Simulation summary

Task: estimate the DFT-r2SCAN result for tetragonal Hf-Tc-In compound Hf₂TcIn [P4/mmm].
Answer: formation energy per atom -0.46 eV atom⁻¹

Task: estimate the DFT-r2SCAN result for tetragonal Zr-Cu-Sn compound ZrCuSn₂ [P4/nmm].
Answer: unscreened plasma frequency ω_p from the r²SCAN functional 4.47 eV, r2SCAN resistivity of a square wire of width 8 nm at 300 K 42.8 uOhm cm, phonon-limited resistivity at 77 K from the Ziman formula (r2SCAN) 5.43 uOhm cm, temperature coefficient of the phonon-limited resistivity at 300 K in r2SCAN 0.35 % per K, electron transport lifetime τ_tr at 300 K (Drude model, r2SCAN) 8.4 fs and r2SCAN electrical resistivity anisotropy ratio (max/min) 1.98

Q: What does DFT-PBE give for orthorhombic scandium copper silicide (ScCuSi) [Pnma]?
A: The calculated density is 4.80 g/cm3, the formation energy with respect to competing phases is 8 meV atom⁻¹, the cohesive energy E_c is 4.73 eV atom⁻¹ and the electronic DOS g(E_F) is 0.34 per eV per atom.
As measured, it has a density of 4.81 g/cm³ (TiNiSi type, X-ray density, X-ray diffraction).

Task: estimate the DFT-r2SCAN result for trigonal cerium copper phosphide (CeCu₂P₂) [P3̄m1].
Answer: magnetic moment 0.00 μB/atom

Q: What does DFT-r2SCAN give for orthorhombic Sc₄CS₃ [Cmmm]?
A: The electron-phonon resistivity at 300 K is 26.6 uOhm cm.

Q: What does DFT-r2SCAN give for hexagonal calcium magnesium gallium nitride (CaMg₂GaN₃) [P6₃/mmc] (remark: without LO-TO splitting)?
A: The maximum zone-center phonon frequency (no LO-TO splitting) is 625 1/cm.

Task: estimate the r²SCAN+rVV10 result for tetragonal RaBiO₂Br [I4₁/amd].
Answer: atomic volume 23.9 Å^3/atom

Q: What does r²SCAN+rVV10 give for rhombohedral Rb₂Au₃GeAs [R3m]?
A: The magnetic moment is 0.00 μB/atom.

Q: What does r²SCAN with the coupling to phonons give for orthorhombic Y-Al-Sn compound YAlSn [Cmcm]?
A: The γ (r2SCAN) is 3.03 mJ/(mol K²).

Task: estimate the PBEsol, harmonic result for ZrOsSn [P-62m] (element: Sn).
Answer: PBEsol frequency of the lowest zone-center optical mode (imaginary given as negative) 88 1/cm, GGA-PBEsol frequency of the top Gamma-point phonon excluding the LO shift 234 1/cm, lowest phonon frequency at cell-doubling q-points (PBEsol, negative if imaginary) 27 1/cm, most negative phonon frequency (PBEsol, 0 if no imaginary modes) 0 1/cm, maximum lattice vibrational frequency at the PBEsol level 251 1/cm and centroid of the PBEsol phonon density of states 146 1/cm

Q: What does r²SCAN+rVV10 give for monoclinic KLaGeSe₄ [P2₁]?
A: The atomic volume is 29.4 Å^3/atom.

Task: estimate the DFT-r2SCAN result for 2H-WSe₂ [P6₃/mmc].
Answer: atomic volume 21.8 Å^3/atom
When it is measured, the volume is 20.26 Å³/atom (diffraction).

Q: What does r²SCAN with independent particles and HSE06's gap, where absorption reaches 1 per μm give for tetragonal mercury niobium oxide (HgNbO₃) [I4₁22]?
A: The absorption onset (α = 1 μm⁻¹) is 3.96 eV.

Q: What does r²SCAN+rVV10 give for Cs3(PF6)2I [R-3c]?
A: The calculated density is 3.64 g/cm3 and the cohesive energy E_c is 4.12 eV atom⁻¹.

Q: What does DFT-r2SCAN give for orthorhombic zirconium titanium tantalum phosphide (Zr₂TiTaP₂) [Immm]?
A: The magnetic moment is 0.00 μB/atom.

Task: estimate the at 532 nm, r²SCAN carried to HSE06's gap by Miller's rule result for B4N4H3F3 [R3] (wavelength: 532).
Answer: highest phase-matchable effective SHG coefficient at 532 nm 4.01 pm/V, phase-matched second-harmonic figure of merit d_eff²/n³ at a fundamental wavelength of 532 nm 3.14 pm²/V², Kurtz–Perry effective NLO coefficient d_KP at a fundamental wavelength of 532 nm 4.06 pm/V and co-polarized second-harmonic d coefficient at 532 nm along the optimal direction 5.88 pm/V

Q: What does r²SCAN, of the electrons alone, at long wavelengths give for triclinic SrCd(SeCN)₄ [P1̄]?
A: The optical refractive index is 1.865 and the refractive index anisotropy (Δn) is 0.390.

Task: estimate the DFT-r2SCAN result for Zr2Nb2MoAl [Amm2].
Answer: formation energy per atom -0.19 eV atom⁻¹

Task: estimate the DFT-r2SCAN result for trigonal calcium yttrium zinc germanide (CaY₂Zn₄Ge₂) [P3̄m1].
Answer: solar absorption efficiency of a flat surface 49 %, quasi-static Q_LSPR (−ε_1/ε_2) at 633 nm 0.00, reflectance at 633 nm 47 % and visible light transmission (VLT) at 10 nm film thickness 28 %

Task: estimate the a learned potential, at 300 K with vibrations, on a structure that the potential relaxed and DFT didn't result for orthorhombic lutetium scandium palladium arsenide (Lu₂ScPd₃As₃) [Amm2].
Answer: finite-temperature volume V at 300 K (MLIP, vibrations included) 17.86 Å^3/atom

Q: What does DFT-r2SCAN give for rhombohedral Th₂CO [R3̄m]?
A: The formation energy per atom is -1.78 eV atom⁻¹.

Q: What does DFT-r2SCAN give for cubic Rh-Ir-Al compound RhIrAl₂ [Fm3̄m]?
A: The formation energy with respect to competing phases is -3 meV atom⁻¹ and the electronic DOS g(E_F) is 0.29 per eV per atom.

Task: estimate the r²SCAN+rVV10 result for Y2RuCl2 [R-3m] (remark: the magnetic order is undecided).
Answer: magnetic moment 0.09 μB/atom

Task: estimate the r²SCAN+U result for monoclinic CeMoBO₆ [P2₁/c] (remark: the magnetic order is undecided).
Answer: magnetic moment 0.11 μB/atom